formula	symmetry	system	experiment	theory	remark	highest-frequency Γ mode without LO–TO splitting [1/cm]
trigonal ZrTiSnS6	P3m1, #156	+2% strain applied along the [11-20] axis	-	HSE06+D3(BJ)	without LO-TO splitting	388
rhombohedral CaCd2Zn2Te5	R3m, #160	-1.5% strain applied along the [0001] axis	-	hybrid DFT (HSE06)	without LO-TO splitting	233
cubic BaZrO3	-	sheared by +3% between the [110] and [001] axes	unstrained BaZrO3 (cubic perovskite, Pm-3m): highest zone-centre phonon = 516 cm⁻¹ (single crystal, infrared reflectivity with Kramers-Kronig analysis)	DFT (PBEsol)	without LO-TO splitting	511
tetragonal CaAuZn2Sn	I4mm, #107	lattice parameters set to CaAuZn2Ge values	-	HSE12s	without LO-TO splitting	210
cubic Ba2CdIn	Fm-3m, #225	lattice parameters set to Ba2ZnIn values	-	PET-OMAD-S (machine-learned potential)	without LO-TO splitting	97
orthorhombic TiGaSi	Cmcm, #63	-	-	CHGNet 0.3.0 (machine-learned potential)	without LO-TO splitting	352
hexagonal RbLuS2	P63/mmc, #194	-	-	DFT (r2SCAN)	without LO-TO splitting	292
Na2NbO3F	I4mm	-	-	DFT (PBEsol)	without LO-TO splitting	805